DFT results

Task: estimate the mBEEF result for NbCo2Cu (space group Fm-3m) (biaxially strained by +0.75% in the (001) plane).
Answer: V/N 12 Å³/atom

Task: estimate the DFT (LDA) result for NbNi6Ga (space group P-6m2).
Answer: formation energy from the elements -0.3 eV/atom

Q: What does SevenNet-0 (machine-learned potential) give for Sr2LaTaO6 (space group C2/m)?
A: The incompressibility is 120 GPa.

Q: What does PET-OMAD-S (machine-learned potential) give for CaHg2 (space group C2/m)?
A: The V/N is 24 Å³/atom.

Q: What does PET-OMat-S+D3(BJ) (machine-learned potential) give for GeSi4C4Sn (space group I-4) (+0.75% uniaxial strain along [001])?
A: The V/N is 13 Å³/atom.

Task: estimate the DFT-PBEsol result for Sr2GeAl7 (space group P-4m2).
Answer: V/N 22 Å³/atom

Task: estimate the DFT-HSE06 result for W2O2Cl5F (space group C2/m).
Answer: electronic density of states near the Fermi level (within about 0.4 eV) 0.444 states/eV per atom

Task: estimate the AM05 result for Sn2Ge5Si (space group P3m1) (-1.5% axial strain in the [0001] direction).
Answer: computed VBM–CBM gap 0.0 eV

Q: What does DFT-HSE06 give for MoCdInF6 (space group P312)?
A: The minimum optical phonon frequency ω_min at the Γ point (imaginary modes negative) is 49.82 1/cm.

Q: What does PET-OMAD-S (machine-learned potential) give for Ge6SiC (space group P3m1) (+0.75% biaxial strain in the (0001) plane)?
A: The minimum optical phonon frequency ω_min at the Γ point (imaginary modes negative) is 48.24 1/cm.

Q: What does DFT-r2SCAN give for Y3Zn2Al (space group C2/m)?
A: The a-axis lattice constant is 8.767 Å, the lattice parameter b is 5.064 Å, the length of lattice vector c is 6.216 Å, the mass per unit volume is 5.108 g/cc, the mean NN distance is 3.089 Å and the mean separation ⟨d⟩ between aluminum and its 8 closest neighbors is 3.115 Å.

Q: What does optB86b-vdW give for BaSrPdMg (space group R3m)?
A: The formation energy from the elements is -0.3 eV/atom.

Task: estimate the SOGGA result for Zr3ScV4Ge4 (space group I4mm).
Answer: electronic density of states near the Fermi level (within about 0.4 eV) 0.625 states/eV per atom

Q: What does HSEsol give for K2InBr5 (space group C2)?
A: The computed VBM–CBM gap is 3.8 eV.

Task: estimate the BEEF-vdW result for Ba2Zn4AlGaIn2 (space group Amm2).
Answer: V/N 25 Å³/atom

Measurements on unstrained AgInTe2 (chalcopyrite, I-42d) find a band gap of 0.96 eV.
Q: What does vdW-DF2 give for silver indium ditelluride (AgInTe2) (space group I-42m) (biaxially strained by +1% in the (110) plane)?
A: The computed VBM–CBM gap is 0.5 eV.

Q: What does DFT-HSE06 give for InAl4PSb4 (space group R3m) (lattice parameters set to GaAl4PSb4 values)?
A: The computed lowest direct band-gap energy E_dir is 0.376 eV.

Task: estimate the DSH result for ZnIn3PTe4 (space group P1).
Answer: computed VBM–CBM gap 1.8 eV

Q: What does DFT-HSE06 give for CdHg2Zn2Te5 (space group Imm2)?
A: The computed VBM–CBM gap is 0.9 eV.

Task: estimate the DFT-r2SCAN result for Y2Si2Se7 (space group C2/m).
Answer: mass per unit volume 4.183 g/cc, mean NN distance 2.365 Å, a-axis lattice constant 9.221 Å, lattice parameter b 11.25 Å, length of lattice vector c 6.154 Å and β (conventional cell) 101.9 deg

Task: estimate the DFT-HSE06 result for SrAuIn2Ge (space group I4mm) (under uniaxial strain of +1% in the [110] direction, other dimensions fixed).
Answer: minimum optical phonon frequency ω_min at the Γ point (imaginary modes negative) 55.21 1/cm

As measured, unstrained N2 (Pa-3) has a highest zone-centre phonon of 2328 cm⁻¹ (Raman).
Q: What does r²SCAN+D3(BJ) give for elemental nitrogen (N) (space group P63/mmc) (+4.5% axial strain in the [11-20] direction) (remark: without LO-TO splitting)?
A: The highest Γ-point phonon frequency is 2498 1/cm.

Q: What does HSE06+D3 give for NO2 (space group Im-3) (at 4 GPa) (remark: doubtful: two programs disagree under rVV10)?
A: The volume change is -18.75 %.

Task: estimate the HSE12s result for MgAs2 (space group I4122).
Answer: incompressibility 42 GPa

Task: estimate the HISS result for MoNi (space group P4/mmm) (lattice parameters set to MoIr values) (remark: doubtful).
Answer: magnetization M 0.4 μB/atom

Q: What does MACE-MPA-0 (machine-learned potential) give for RbK2ScBr6 (space group R3)?
A: The V/N is 40 Å³/atom.

Task: estimate the r²SCAN-L result for CdCu6In (space group P-6m2).
Answer: formation energy from the elements 0.0 eV/atom

Q: What does DFT-r2SCAN give for Ba4Mg2PtAuSn4 (space group Imm2)?
A: The minimum optical phonon frequency ω_min at the Γ point (imaginary modes negative) is 34.54 1/cm.

Q: What does DFT-PBEsol give for NbMoN2 (space group Pmc21)?
A: The V/N is 10 Å³/atom.

Task: estimate the PET-MAD-S 1.6 (machine-learned potential) result for TiTaWAl (space group Pmmm).
Answer: incompressibility 173 GPa

Q: What does MACE-MPA-0 (machine-learned potential) give for NbSi (space group Pm-3m)?
A: The total-energy difference E − E_Cmcm is 350.9 meV atom⁻¹.

Q: What does DFT-r2SCAN give for MgCd3S3Se (space group Cm)?
A: The formation energy from the elements is -1.0 eV/atom.